Simulation summary

| crystal | space group | case | theory | remark | result | lab value |
|---|---|---|---|---|---|---|
| Na6MgAl4Si13O36 | C2 | - | r2SCAN meta-GGA | - | bulk elastic modulus 138 GPa | - |
| orthorhombic lanthanum indium oxide | - | - | HSE06 hybrid DFT | - | total magnetic moment per atom 0.00 μB/atom | - |
| LaIn15Sb16 | Cm | (010) surface | r²SCAN+rVV10 | - | surface formation energy 0.48 J m-2 | - |
| Hf4NiN2 (130) | Cmcm | - | the study of adsorption in HSE06 (starting from r²SCAN's structures) | - | E_ads(H) from HSE06 -1.26 eV; E_ads(S) from HSE06 -3.72 eV; E_ads(H) − E_ads(S) (HSE06) 2.46 eV | - |
| Ca15PbGe16O48 | Cm | - | r²SCANh | - | bandgap calculated with spin–orbit coupling (SOC) 2.79 eV; mass density 5.51 g/cm^3; ΔE vs. competing phases 77 meV/atom | - |
| ThAsSe | P4/nmm | - | r2SCAN meta-GGA | - | atomic volume 24.4 Å³/atom | - |
| Zr2TiC3 (10-12) | P-3m1 | - | r2SCAN meta-GGA | - | surface formation energy 1.67 J m-2 | - |
| DyFeCo3Ga | P2/m | - | r2SCAN meta-GGA | - | atomic volume 14.5 Å³/atom | - |
| Mn3Fe2Ge3 (0001) | P63/mcm | - | r2SCAN meta-GGA | - | surface formation energy 1.24 J m-2 | - |
| Zr4BN3 (111) | Cmcm | - | r²SCAN+rVV10 | - | surface formation energy 2.00 J m-2 | - |
| Ag2C3Se3 | P-1 | (121) surface | r2SCAN meta-GGA | - | surface formation energy 0.27 J m-2 | - |
| CsEr2Ag3Te5 | Cmcm | - | r²SCAN+rVV10 | 4f moments left out | total magnetic moment per atom 0.00 μB/atom | - |
| Ti8O13 | R-3 | - | r²SCAN+U+rVV10 | - | mass density 3.91 g/cm^3; ΔE vs. competing phases 38 meV/atom | - |
| Pb7CdZr4Ti4O24 (113) | Fmm2 | - | r2SCAN meta-GGA | perhaps lowered by a distortion | surface formation energy 0.98 J m-2 | - |
| Sc5HfN4 | C2/m | - | r2SCAN meta-GGA | - | formation enthalpy -1.71 eV atom⁻¹ | - |
| Ba2Sn3S8 (10-2) | Pc | - | r2SCAN meta-GGA | - | surface formation energy 0.20 J m-2 | - |
| HoTiGe | P4/nmm | - | r2SCAN meta-GGA | 4f moments left out | maximum magnetic moment on an individual atom 0.73 μ_B; magnetic polarization J 0.09 T; absolute DOS spin polarization at EF 32 %; energy by which FM order is favored over the best competing order 30 meV per magnetic atom | ordered moment = 10 μB (for Ho, at 2 K, by neutron diffraction, on a powder) |
| Fe7Ni2 (10-16) | P-3m1 | - | r2SCAN meta-GGA | - | work function Φ 4.20 eV | - |
| Ca3Al2O6 (C3A) | I4/mmm | - | r²SCAN+U, scaled to measurement | - | r²SCAN+U emission energy Eem of Mn²⁺ 1.63 eV | - |
| Fe7Sc(PO4)8 (100) | P1 | - | r²SCAN+U | - | surface formation energy 0.56 J m-2 | - |
| MgScGaO4 (10-14) | R3m | - | r2SCAN meta-GGA | - | surface formation energy 1.53 J m-2 | - |
| monoclinic barium bismuth oxide | C2/m | - | r2SCAN meta-GGA | - | mass density 7.90 g/cm^3; ΔE vs. competing phases -21 meV/atom; E_coh 4.56 eV atom⁻¹ | BaBiO3 (orthorhombic): density = 7.88 g/cm³ |
| Nd2Pd5Ge2 (001) | P4/mmm | - | RPBE | - | adsorption energy of atomic hydrogen at the GGA-RPBE level -0.332 eV; *CO adsorption energy ΔE from RPBE -0.82 eV; H adsorption energy minus CO adsorption energy (RPBE) 0.48 eV | - |
| Rh36IrSn23 | R3 | - | DFT (PBEsol) | - | formation enthalpy -0.26 eV atom⁻¹ | - |
| CoZn15Sn16Sb16As16 | P1 | - | r²SCAN+rVV10 | - | formation enthalpy -0.14 eV atom⁻¹ | - |
| LiHf2N3 | Cmcm | neutral nitrogen vacancy (V_N), under nitrogen-rich conditions | r2SCAN meta-GGA | - | defect formation enthalpy ΔHf 2.95 eV | - |
| Dy2PbN | P63/mmc | - | r2SCAN meta-GGA | - | mass density 10.77 g/cm^3; ΔE vs. competing phases 43 meV/atom; electronic density of states at the Fermi level N(EF) 0.27 per eV per atom | - |
| ScIn2Sn | P4/mmm | - | r2SCAN meta-GGA | - | atomic volume 23.3 Å³/atom | - |
| Sc2Ti3Si4 (101) | Pnma | - | r2SCAN meta-GGA | - | surface formation energy 1.78 J m-2 | - |
| PdAu | R-3m | (01-12) surface | PET-MAD | - | E_ads(CH4, molecular) (MLIP energies and geometries) -0.26 eV | - |
| Sc3S2 | P63mc | - | r²SCAN+rVV10 | - | formation enthalpy -1.71 eV atom⁻¹ | - |
| ZrTa5C6 | C2/m | - | r2SCAN meta-GGA | - | mass density 12.99 g/cm^3; ΔE vs. competing phases 0 meV/atom; E_coh 8.32 eV atom⁻¹; electronic density of states at the Fermi level N(EF) 0.29 per eV per atom | - |